First-principles data

At the SevenNet-l3i5 (machine-learned potential) level, orthorhombic titanium trialuminide (TiAl3) (space group Imm2) shows a volume of 16.3 Å³/atom.
According to PET-MAD-S 1.6 (machine-learned potential), trigonal ordered Ge0.5Si0.5C (space group P3m1) has a volume of 11.1 Å³/atom.
At the PET-OMAD-S (machine-learned potential) level, monoclinic Hg2Zn2SeTe3 (space group Pm) (-1% (001) biaxial strain) shows a volume of 29.3 Å³/atom.
According to DFT-LDA, trigonal SnSi5 (space group P3m1) (+0.5% (0001) biaxial strain) has a volume of 21.9 Å³/atom.
According to PBE+U, La3Mn5HfO14 (space group P321) has a volume of 14.1 Å³/atom.
At the GGA-PBEsol level, tetragonal Mo2Nb2CN3 (space group I4/mmm) (10 GPa) shows a volume of 10.0 Å³/atom.
According to GGA-PBEsol, tetragonal Li4SrN2 (space group I41/amd) (-1% (001) biaxial strain) has a volume of 13.5 Å³/atom.
At the GGA-PBE level, triclinic ordered Ta0.25Nb0.75P (space group P1) (38% unlike-species pairs, P1 ordering) shows a volume of 15.9 Å³/atom.
At the r2SCAN+rVV10 level, Li2SnN2 (space group P-3m1) shows a volume of 9.9 Å³/atom.
According to rigid-ion Morse (force field), NiCoO2 (space group R-3m) (+1.5% biaxial strain in the (0001) plane) has a volume of 13.6 Å³/atom.
According to GGA-PBE, tetragonal Co2PdPtCu4 (space group P4mm) (-0.75% (001) biaxial strain) has a volume of 12.7 Å³/atom.
At the DFT-LDA level, monoclinic ordered NiSi0.25Ge0.75 (space group P21/m) (+0.8% (010) biaxial strain) shows a volume of 12.5 Å³/atom.
According to GGA-PBE, rhombohedral ordered In0.2Al0.8Sb (space group R3m) has a volume of 31.6 Å³/atom.
At the GGA-PBEsol level, trigonal ordered Cd0.5Zn0.5O (space group P3m1) (10 GPa) shows a volume of 12.9 Å³/atom.
When unstrained CsCdCl3 (Pm-3m) is measured, the volume is 28.12 Å³/atom (diffraction). According to GGA-PBEsol, cubic CsCdCl3 (space group Pm-3m) (+1% biaxial strain in the (001) plane) has a volume of 28.6 Å³/atom.
When unstrained BaTi2O5 (C2) is measured, the volume is 12.70 Å³/atom (293 K, diffraction). At the GGA-PBEsol level, monoclinic barium dititanate (BaTi2O5) (space group C2) (-1.2% (100) biaxial strain) shows a volume of 12.4 Å³/atom.
According to GGA-PBE, monoclinic BeCd2HgTe4 (space group Pm) has a volume of 32.5 Å³/atom.
At the GGA-PBEsol level, rhombohedral Nb2W2Mo3 (space group R3m) (5 GPa) shows a volume of 16.1 Å³/atom.
According to MACE-MPA-0 (machine-learned potential), orthorhombic ordered TlCl0.75Br0.25 (space group Pmmm) has a volume of 30.7 Å³/atom.
At the GGA-PBEsol level, Ge4SSe3 (space group P4/mmm) shows a volume of 20.9 Å³/atom.
At the SevenNet-0 (machine-learned potential) level, monoclinic ordered Ge0.2Si0.8 (space group Cm) shows a volume of 21.0 Å³/atom.
When Ag2O (Pn-3m) is measured, the volume is 17.98 Å³/atom (diffraction). According to DFT-LDA, cuprite-type silver oxide (space group Pn-3m) has a volume of 16.6 Å³/atom.
When unstrained CeRu2Si2 (I4/mmm) is measured, the volume is 17.15 Å³/atom (diffraction). At the GGA-PBEsol level, tetragonal CeRu2Si2 (space group I4/mmm) (-1% strain applied along the [100] axis) shows a volume of 16.5 Å³/atom.
According to MACE-MPA-0+D3(BJ) (machine-learned potential), trigonal Sn3S4Se2 (space group P-3m1) (-1.5% (0001) biaxial strain) has a volume of 23.1 Å³/atom.